Calculated properties

formula & space group & case & functional & calculated energy band gap [eV] & measured \\
\hline
antiperovskite Sr3SnO & Pm-3m & +2.4% biaxial strain in the (001) plane & r2SCAN & 0.00 & - \\
ordered Cd0.5Zn0.5PbAs2 & I-4, No. 82 & lattice fixed to that of MgZnPb2As4 & HISS & 0.00 & - \\
WMo2Se2Te4 & P3m1, No. 156 & (0001)-plane biaxial strain: +1% & HSE06 & 0.75 & - \\
CsInS2 & C2/c, No. 15 & lattice fixed to that of CsGaS2 & r2SCAN+SOC & 3.09 & - \\
Sr2AuP & R3m & - & evGW0@r2SCAN & 1.02 & - \\
In2S3 & C2/m & - & DD-RSH-CAM & 2.09 & In2S3 (β, I41/amd): band gap 2.1 eV (indirect) \\
KTlSSe & I2_12_12_1, No. 24 & - & PBEsol & 0.82 & - \\
ordered Cd0.25Hg0.375Zn0.375Se & P3m1, No. 156 & lattice fixed to that of Cd2Hg3Zn3S8 & r2SCAN+rVV10 & 0.43 & - \\
Mg5SSe4 & Immm & at 2 GPa & HSE06 & 2.76 & - \\
Ag2CdSiS4 & I-42m & - & HSE06 & 2.09 & Ag2CdSiS4 (Pmn21): band gap 2.56 eV (powder, diffuse reflectance) \\
CaPbSeO6 & P312, No. 149 & - & HISS+SOC & 4.40 & - \\
GaAl4P4Sb & R3m & - & r2SCAN+SOC & 0.16 & - \\